Calculated properties

rev-vdW-DF2 run on YInN2 in P4/mmm finished: DOS near EF (about ±0.4 eV) = 0.058 states/eV per atom
revPBE run on Mn2TiB6 in R-3m finished: DOS near EF (about ±0.4 eV) = 0.401 states/eV per atom, electron spin polarization in an energy window around EF = 11.55 %, highest spin moment of any atom = 2.492 Bohr magnetons
r2SCAN run on AgSb2AlTe5 in P3m1, tin incorporated on the aluminum sublattice, 1 in 4 finished: DOS near EF (about ±0.4 eV) = 0.227 states/eV per atom
WC run on Si4Ge3C in P-43m finished: DOS near EF (about ±0.4 eV) = 0.105 states/eV per atom
r2SCAN+D3(BJ) run on ordered Hf0.5Zr0.5STe in P3m1, neutral hafnium-on-zirconium antisite defect, 24-atom cell finished: DOS near EF (about ±0.4 eV) = 0.122 states/eV per atom
PBEsol run on MoW2Si6 in C2/m, arsenic incorporated on the silicon sublattice (next to 2 Mo, 5 Si and 3 W), 1 in 30 finished: DOS near EF (about ±0.4 eV) = 0.144 states/eV per atom
PBE run on ordered Sn0.25Si0.25Ge0.5 in P3m1, indium incorporated on the tin sublattice, 1 in 9 finished: DOS near EF (about ±0.4 eV) = 0.130 states/eV per atom
PBEsol run on TiSi in Cmmm, germanium incorporated on the silicon sublattice, under +1.2% of biaxial strain in the (100) plane, 25% Ge finished: DOS near EF (about ±0.4 eV) = 0.601 states/eV per atom
LDA run on Ru3ScC in Pm-3m, hafnium incorporated on the scandium sublattice, 25% Hf finished: DOS near EF (about ±0.4 eV) = 0.537 states/eV per atom
r2SCAN run on filled skutterudite Fe4LaP12, sulfur incorporated on the phosphorus sublattice, 1 in 24 (remark: doubtful) finished: DOS near EF (about ±0.4 eV) = 0.168 states/eV per atom
r2SCAN+D3(BJ) run on Pt2SnSe6 in P-3m1, neutral selenium vacancy (site 1 of 3), 36-atom cell (remark: doubtful: the average over energy may be far from the value at the Fermi level itself, and can even change the other way) finished: DOS near EF (about ±0.4 eV) = 0.202 states/eV per atom
SCAN run on InLi in Pm-3m, neutral lithium-on-indium antisite defect, 32-atom cell finished: DOS near EF (about ±0.4 eV) = 0.291 states/eV per atom
PBE run on Si5CGe4 in I-4m2, gallium incorporated on the silicon sublattice (site 3 of 3), 10% Ga (remark: doubtful) finished: DOS near EF (about ±0.4 eV) = 0.148 states/eV per atom
LDA run on Ni2CoS4 in I41/amd, neutral cobalt self-interstitial, 28-atom cell finished: DOS near EF (about ±0.4 eV) = 0.523 states/eV per atom
PBEsol run on CuSe2 in Pnnm, neutral Cu vacancy, 24-atom cell finished: DOS near EF (about ±0.4 eV) = 0.487 states/eV per atom
PBEsol run on TiZr2N3 in P2/m finished: DOS near EF (about ±0.4 eV) = 0.384 states/eV per atom
LDA run on Hf3TiN4 in I4/mmm, P substituting for N (next to 4 Hf and 2 Ti), 1 in 16 finished: DOS near EF (about ±0.4 eV) = 0.376 states/eV per atom
PBEsol run on MnTe2 in Pa-3 (remark: not the ground state) finished: DOS near EF (about ±0.4 eV) = 0.882 states/eV per atom, electron spin polarization in an energy window around EF = -75.20 %, highest spin moment of any atom = 1.206 Bohr magnetons [lab value: ordered moment = 4.28 μB (for Mn, at 4 K)]
optB88-vdW run on Ge2SbAuTe5 in P3m1 finished: DOS near EF (about ±0.4 eV) = 0.516 states/eV per atom
r2SCAN+D3(BJ) run on MoTaSSe3 in P3m1 (remark: doubtful) finished: DOS near EF (about ±0.4 eV) = 0.352 states/eV per atom
r2SCAN run on ordered IrSi0.25Ge0.75 in R3, nickel incorporated on the silicon sublattice, 1 in 4 finished: DOS near EF (about ±0.4 eV) = 0.386 states/eV per atom
SCAN run on AlGaNAs in P3m1, carbon incorporated on the arsenic sublattice, 25% C finished: DOS near EF (about ±0.4 eV) = 0.136 states/eV per atom
PBE+D3(BJ) run on ordered In0.5Ga0.5P0.5Sb0.5 in P3m1, mercury incorporated on the indium sublattice, 1 in 9 finished: DOS near EF (about ±0.4 eV) = 0.186 states/eV per atom
BLYP run on Ni3CoSi4 in R3, platinum incorporated on the cobalt sublattice, 1 in 4 finished: DOS near EF (about ±0.4 eV) = 0.358 states/eV per atom
TPSS run on epsilon-Fe3N, neutral nitrogen vacancy, 24-atom cell finished: DOS near EF (about ±0.4 eV) = 0.877 states/eV per atom, electron spin polarization in an energy window around EF = -42.37 %, M_tot per cell = 39.91 Bohr magnetons, highest spin moment of any atom = 2.571 Bohr magnetons
r2SCAN+D3(BJ) run on ordered Sn0.5Ge0.5Se2 in P2/m, antimony incorporated on the selenium sublattice (next to 2 Ge and 1 Sn), 1 in 16 finished: DOS near EF (about ±0.4 eV) = 0.290 states/eV per atom
LDA run on ordered Sn0.25Ge0.75 in P3m1, neutral tin-on-germanium antisite defect (site 5 of 6), 32-atom cell (remark: doubtful) finished: DOS near EF (about ±0.4 eV) = 0.146 states/eV per atom
PBEsol run on Ge3C in P-6m2 finished: DOS near EF (about ±0.4 eV) = 0.202 states/eV per atom
PBEsol run on SnTe5, 2D sheet finished: DOS near EF (about ±0.4 eV) = 0.401 states/eV per atom
PBE+U run on Fe2CuO4 in Fd-3m finished: DOS near EF (about ±0.4 eV) = 0.415 states/eV per atom, electron spin polarization in an energy window around EF = 99.44 %, highest spin moment of any atom = 4.088 Bohr magnetons
PBEsol run on Hf2InN3 in Immm finished: DOS near EF (about ±0.4 eV) = 0.297 states/eV per atom, direction-averaged Drude plasma frequency = 5.122 eV, direction-averaged resistivity scaling figure of merit (ρ0λ) = 13.39 10⁻¹⁶ Ω m², alloy formation enthalpy from the Fm-3m parent compounds HfN and InN = 194.8 meV per atom
r2SCAN run on ReMoS2Te2 in Imm2, arsenic incorporated on the sulfur sublattice (next to 2 Mo and 1 Re), 1 in 8 finished: DOS near EF (about ±0.4 eV) = 0.443 states/eV per atom